First-principles data

* hexagonal WMo$_3$Se$_8$ in P$\bar{6}$m2, #187: LDA V/N 19 A^3/atom
* FeV2S6 in C2/m, -1% uniaxial strain along [010]: PBEsol+DMFT largest long-lived d-shell local moment in the paramagnetic state 0.309 μB, largest instantaneous d-electron local moment 1.766 μB, quasiparticle mass enhancement factor m*/m$_b$ 1.223
* orthorhombic MnFe$_3$C$_4$ in Pmm2, #25, keeping the MnFe$_3$B$_4$ lattice: HISS computed energy gap 0.0 eV
* orthorhombic Ni$_2$AgCu$_4$ in Imm2, #44: vdW-DF3-opt2 V/N 12 A^3/atom
* trigonal V$_3$S$_2$Te$_4$ in P3m1, #156: LDA magnetic moment per atom 0.2 μB/atom
* triclinic CuS$_2$C$_2$O$_6$F$_6$ in P$\bar{1}$, #2: HSE06+D3(BJ) computed energy gap 3.9 eV
* monoclinic La$_2$Ti$_2$O$_7$ in P2$_1$, #4: r²SCAN V/N 13 A^3/atom [measured: volume = 12.65 Å³/atom (diffraction)]
* monoclinic SO$_2$ in P2$_1$, #4: DSH computed E$_g$^dir 7.110 eV
* orthorhombic CuNCO in Cmcm, #63, under 8 GPa pressure: TASK computed energy gap 1.6 eV
* rhombohedral VS$_2$H in R3m, #160, under uniaxial strain of +1% in the [1$\bar{1}$00] direction: LDA reciprocal of the direction-averaged inverse hole effective mass 2.106 mₑ
* orthorhombic SrYF$_5$ in Immm, #71: HSE06 computed energy gap 8.5 eV
* triclinic C$_{18}$H$_{14}$O$_2$S$_2$ in P$\bar{1}$, #2, under 4 GPa pressure: HSE06+D3(BJ) (remark: doubtful) reciprocal of the direction-averaged inverse hole effective mass 1.247 mₑ
* monoclinic Ga$_4$TaNb$_3$O$_{16}$ in C2, #5, under uniaxial strain of -2.4% in the [001] direction: SCAN computed energy gap 3.8 eV
* monoclinic Cd$_4$Cu$_2$S$_5$O in C2/m, #12: MACE-MPA-0 (machine-learned potential) V/N 18 A^3/atom
* CdSnAs2 in Ama2: r²SCAN R(589 nm) 33.31 %, optical constant n at 589 nm 3.325, 589 nm extinction coefficient 1.112, optical constant n at 193 nm 1.216, 193 nm extinction coefficient 2.307 [measured: CdSnAs2 (I-42d): refractive index = 3.7 (experimental value quoted from a compilation)]
* MnFe8Pt2Pd in Amm2: r²SCAN (remark: not the ground state) cell parameter a 3.959 Å, unit-cell parameter b 5.199 Å, c-axis length 15.53 Å, calculated density 10.37 g/cm3, mean nearest-neighbor separation 2.558 Å
* Si4NbC3N2 in R-3m: SevenNet-0 (machine-learned potential) incompressibility 323 GPa
* tetragonal Co$_2$NiCu in P4mm, #99: WC (remark: doubtful: it includes the strain energy of another functional's geometry) formation energy 0.1 eV per atom
* tetragonal BaCrO$_4$ in I4$_1$/a, #88, under uniaxial strain of -0.5% in the [100] direction: PET-MAD-S 1.6 (machine-learned potential) V/N 16 A^3/atom [measured: unstrained BaCrO4 (Pnma): volume = 15.38 Å³/atom (diffraction)]
* cubic Cs$_2$RbLaF$_6$ in Fm$\bar{3}$m, #225: HSE06+BSE (remark: doubtful) binding energy of the lowest Q = 0 exciton 1.985 eV, optical gap (lowest bright exciton) 6.457 eV, n(589 nm) with excitonic effects 1.500
* tetragonal NpSbSe in P4/nmm, #129: PBEsol formation energy -0.7 eV per atom
* Ag, +0.75% equibiaxial strain in (110): WC near-Fermi-level density of states (DOS, window half-width ≈ 0.2 eV) 0.271 states/eV per atom, mean Fermi speed 13.98 10⁵ m/s
* Hf2RuIr in Fm-3m: r²SCAN near-Fermi-level density of states (DOS, window half-width ≈ 0.2 eV) 0.841 states/eV per atom, mean Fermi speed 4.132 10⁵ m/s, stiffness matrix element C11 183.3 GPa, stiffness matrix element C12 228.7 GPa, stiffness matrix element C44 82.21 GPa
* tetragonal Y$_2$RePt$_3$Si$_4$ in P$\bar{4}$m2, #115, +3% equibiaxial strain in (001): LDA computed energy gap 0.0 eV
* trigonal Mo$_2$Re$_2$S$_3$Te$_5$ in P3m1, #156: HSE06 magnetic moment per atom 0.1 μB/atom
* rhombohedral Al$_6$BAs$_7$ in R3m, #160: MACE-MPA-0 (machine-learned potential) V/N 22 A^3/atom
* Nb9AsO25 in P4/n, +3% uniaxial strain along [110]: HSE06 V/N 14 A^3/atom
* monoclinic PbCd$_2$ZnSe$_4$ in Cm, #8, +0.8% equibiaxial strain in (010): HSE06 V/N 29 A^3/atom
* orthorhombic PbSiGe$_2$ in Pmm2, #25: PBEsol V/N 26 A^3/atom
* trigonal Ti$_2$WPt$_3$ in P3m1, #156, under 9 GPa pressure: r²SCAN (remark: doubtful) V/N 15 A^3/atom
* tetragonal Li$_2$SrCrO$_4$ in I$\bar{4}$2m, #121: r²SCAN+SOC magnetic moment per atom 0.2 μB/atom
* tetragonal CClN in I4mm, #107: r²SCAN+D3(BJ) computed E$_g$^dir 5.971 eV